Benchmark for Heusler ScPd2Sn (Fm-3m)

Lattice constant a
- calculated, DFT-PBEsol: 6.496 Å
- calculated, DFT (r2SCAN): 6.539 Å
- experiment: 6.509 Å (powder X-ray diffraction)
- experiment: 6.503 Å (diffraction)

Debye temperature
- calculated, DFT (r2SCAN): 265 K
- experiment: 277 K (cubic L21 Heusler, ceramic, calorimetric, relaxation calorimetry)

Electron-phonon coupling
- calculated, PBEsol + spin-orbit coupling: 0.75
- calculated, linear response in PBEsol: 0.74
- calculated, DFT (r2SCAN): 0.762
- calculated, DFT-PBEsol: 0.754
- experiment: 0.52 (polycrystal, by McMillan's formula, inverted McMillan formula from Tc and the Debye temperature)

Band gap
- calculated, r2SCAN+rVV10: 0.00 eV
- calculated, PBEsol+SOC: 0.00 eV
- calculated, DFT-PBE: 0.00 eV
- calculated, revTPSS: 0.00 eV
- calculated, DFT (r2SCAN): 0.00 eV
- calculated, SCAN+rVV10: 0.00 eV
- calculated, rev-vdW-DF2: 0.00 eV
- calculated, TM: 0.00 eV
- calculated, hybrid DFT (HSE06): 0.00 eV
- calculated, WC: 0.00 eV
- calculated, DFT (LDA): 0.00 eV
- calculated, DFT-PBEsol: 0.00 eV
- calculated, r2SCAN-L: 0.00 eV
- calculated, vdW-DF2: 0.00 eV
- experiment: 0 eV (BiF3 type, a metal, no gap)

Resistivity at 300 K
- calculated, the Boltzmann equation for a metal (on r2SCAN's electron-phonon coupling, with PBEsol's spin-orbit correction): 49.83 μΩ cm
- calculated, DFT-PBEsol: 51.83 μΩ cm
- calculated, PBEsol + spin-orbit coupling: 54 μΩ cm
- calculated, DFT (r2SCAN): 47.3 μΩ cm
- experiment: 86.38 μΩ cm (polycrystal, 300 K, ac van der Pauw four-probe)

Volume
- calculated, rev-vdW-DF2: 17.93 Å³/atom
- calculated, vdW-DF2: 19.66 Å³/atom
- calculated, PET-OMAD-S (machine-learned potential): 17.08 Å³/atom
- calculated, DFT (LDA): 16.61 Å³/atom
- calculated, SCAN+rVV10: 17.2 Å³/atom
- calculated, OFR2: 17.21 Å³/atom
- calculated, AM05: 17.08 Å³/atom
- calculated, PET-OMat-S (machine-learned potential): 17.89 Å³/atom
- calculated, MS2: 17.28 Å³/atom
- calculated, SevenNet-l3i5 (machine-learned potential): 17.92 Å³/atom
- calculated, DFT (r2SCAN): 17.48 Å³/atom
- calculated, r2SCAN+SOC: 17.47 Å³/atom
- calculated, DFT-PBE: 17.89 Å³/atom
- calculated, DFT-PBEsol: 17.11 Å³/atom
- experiment: 17.19 Å³/atom (diffraction)

Superconducting temperature
- calculated, PBEsol + spin-orbit coupling, by Allen and Dynes formula: 2.8 K
- calculated, r2SCAN, by McMillan's formula: 2.9 K
- calculated, r2SCAN, by Allen and Dynes formula: 3 K
- calculated, anisotropic Eliashberg theory in PBEsol: 2.7 K
- calculated, PBEsol + spin-orbit coupling, by McMillan's formula: 2.7 K
- calculated, DFT (r2SCAN): 2.7 K
- calculated, isotropic Eliashberg theory in PBEsol: 2.4 K
- calculated, PBEsol + spin-orbit coupling: 2.5 K
- experiment: 2.25 K (by transport measurements)